LuLi2 (space group Fd-3m, no. 227)
functional: WC
bulk modulus: 29 GPa

GaAl3S6 (space group R3, no. 146)
functional: GGA-PBE
bulk modulus: 93 GPa

beta-LiPb (space group Pm-3m)
functional: revPBE+D3(BJ)
bulk modulus: 39 GPa

Al4PAs3 (space group R3m, no. 160)
functional: PET-MAD-S 1.6 (machine-learned potential)
bulk modulus: 71 GPa

ZnHgSTe (space group P3m1, no. 156)
functional: Stillinger-Weber (force field)
bulk modulus: 75 GPa

Mo3Ni (space group Pm-3m)
functional: PET-OMat-S (machine-learned potential)
bulk modulus: 219 GPa

In2AuPtGe2 (space group R-3m, no. 166)
functional: SevenNet-l3i5 (machine-learned potential)
bulk modulus: 64 GPa

zinc-blende LiBr
functional: RPBE
bulk modulus: 18 GPa
experiment: LiBr (Fm-3m): bulk modulus = 24.7 GPa

NbW5 (space group Cmmm, no. 65)
functional: PET-OMat-S (machine-learned potential)
bulk modulus: 272 GPa

Ti3HfSi8 (space group Amm2, no. 38)
functional: PET-OMAD-S (machine-learned potential)
bulk modulus: 133 GPa

CdC2Se2 (space group Pc, no. 7)
functional: PET-OMAD-S (machine-learned potential)
bulk modulus: 63 GPa

CaHfCd4Sb4 (space group P2/m)
functional: MACE-MPA-0 (machine-learned potential)
remark: doubtful: it relaxed to a cell whose proportions differ from the given one's by over 8%
bulk modulus: 45 GPa

Bi2Mg2Ca (space group P-3m1, no. 164), with the lattice vectors of CaMg2Sb2
functional: GGA-PBE
bulk modulus: 45 GPa
experiment: unstrained Bi2Mg2Ca (P-3m1): bulk modulus = 36 GPa (resonant ultrasound spectroscopy)

LaSn3 (space group Pm-3m), on the lattice of LaPb3
functional: PET-OMat-S (machine-learned potential)
bulk modulus: 35 GPa
experiment: unstrained LaSn3 (Pm-3m): bulk modulus = 51.5 GPa (295 K, from elastic constants of the neutron phonon dispersion)

HfZr2N3 (space group Immm, no. 71)
functional: PET-OMat-S (machine-learned potential)
bulk modulus: 241 GPa

Ge3Sn (space group P-4m2, no. 115)
functional: GGA-PBE
bulk modulus: 52 GPa